Computed values

Compound; Space group; Case; Theory; Remark; Calculated band-gap energy [eV]; expt.
BaAgSF; P4/nmm, #129; (100) surface plane, thickness t = 12.6 Å; DFT (PBEsol); -; 1.42; -
Ni3Sn2Sb (nickel tin antimonide); Cmcm, #63; (100) surface plane, thickness t = 17.7 Å; hybrid DFT (HSE06); -; 0.00; -
Zn2Hg3Se2Te3; Cm; -; LMBJ; -; 0.50; -
Ga3SeS2; Cm, #8; two-dimensional crystal, layer count 2; DFT (LDA); -; 1.60; -
Cs2RuF2I2Br2; Fmmm, #69; -; r²SCAN0; -; 2.79; -
YPd2Sn; Fm-3m; (110) surface, 4.7 Å film; mBEEF; -; 0.00; bulk YPd2Sn (Fm-3m): band gap 0 eV (a metal, no gap)
Hf3TiS5Se3; Cm; -; r²SCAN+D3(BJ); -; 0.67; -
HfSSe; Cm, #8; two-dimensional crystal, 1L; r²SCAN+D3(BJ); -; 1.16; -
ThSi2-type USi2; -; (100) surface plane, thickness t = 5.8 Å; r²SCAN+SOC; -; 0.00; -
Ca-Cu-Bi compound CaCuBi; P-62m, #189; (10-10) surface plane, thickness t = 18.6 Å; DFT (PBEsol); -; 0.00; -
Zr3CAs; Cmcm, #63; (110) surface plane, thickness t = 13.3 Å; HISS; -; 0.00; -
Pd5Pt3Si (palladium platinum silicide); Imm2, #44; -; DFT (r2SCAN); -; 0.00; -
half-Heusler ScNiBi; F-43m, #216; (110) surface plane, thickness t = 8.7 Å; DFT (LDA); doubtful: the gap is so narrow that the bands may be crossed or inverted; 0.10; -
MgGeO3; -; thin film exposing the (110) face, t ≈ 8 Å, outermost O atoms replaced with S; r²SCAN-L; -; 0.93; -
CuAgZnSnS4; P21, #4; -; DFT (r2SCAN); -; 0.19; CuAgZnSnS4 (phase not stated): band gap 1.4 eV
Fe5Ni7; C2/m; (100) surface, 10.5 Å film; hybrid DFT (HSE06); -; 0.00; -
Ni-Cu-Al compound Ni2Cu3Al3; P-62m, #189; (10-10) surface plane, thickness t = 16.8 Å; HSEsol; -; 0.00; -
Rb2CaBr4 (rubidium calcium bromide); C2/m, #12; (010) surface plane, thickness t = 10.8 Å; HISS; -; 5.30; -
Hf3ZrC4 (hafnium zirconium carbide); P4/mmm, #123; (110) surface plane, thickness t = 11.6 Å; HISS; -; 0.00; -
Ba-Sr-Mg-In compound BaSrMgIn; F-43m, #216; (110) surface plane, thickness t = 11.7 Å; r²SCAN+D3(BJ); -; 0.00; -
WTiSiC3; P3m1, #156; -; r²SCAN+SOC; -; 0.00; -
RbKZn2P2 (rubidium potassium zinc phosphide); P-3m1, #164; -; hybrid DFT (HSE06); -; 1.50; -
Sr2PdAl; R3m; (11-20) surface, 17.4 Å film; HSE03; -; 0.00; -
Ba-Ca-Ir-Ga compound BaCaIrGa; R3m, #160; (11-20) surface plane, thickness t = 8.6 Å; DFT (r2SCAN); -; 0.00; -